With r2SCAN+rVV10, we obtain for Ba2GeO3 in P21/c a density of 5.80 g/cm³, an energy above competing phases of 1 meV/atom and a cohesive energy of 5.44 eV/atom.
Calculations on Lu3InC in Pm-3m with DFT-r2SCAN yield a bulk modulus of 94 GPa.
Calculations on GaGe2Sb in R3m with DFT-r2SCAN yield a formation energy of -0.06 eV per atom.
Calculations on Fe5N in P2/m with DFT-r2SCAN yield a density of 7.33 g/cm³, an energy above competing phases of 18 meV/atom, a cohesive energy of 4.74 eV/atom and a states at Fermi level of 0.46 per eV per atom.
Calculations on Hf2Ge in I4/mcm with DFT-r2SCAN yield a volume of 19.2 Å³ per atom.
With DFT-r2SCAN, we obtain for L12 Co3Pd a largest atomic moment of 2.08 μB, a magnetisation of 1.48 T, a size of the spin polarisation at Fermi level of 62 % and a lead of parallel spins over the best other order of 175 meV per magnetic atom.
Calculations on NiP in P63/mmc with r2SCAN+rVV10 yield a volume of 12.2 Å³ per atom. In experiments on NiP (Pbca), the volume is 12.72 Å³/atom (diffraction).
Calculations on Co2PtCu2 in Pmma with DFT-r2SCAN yield a density of 12.11 g/cm³, an energy above competing phases of 45 meV/atom, a cohesive energy of 4.66 eV/atom and a states at Fermi level of 0.57 per eV per atom.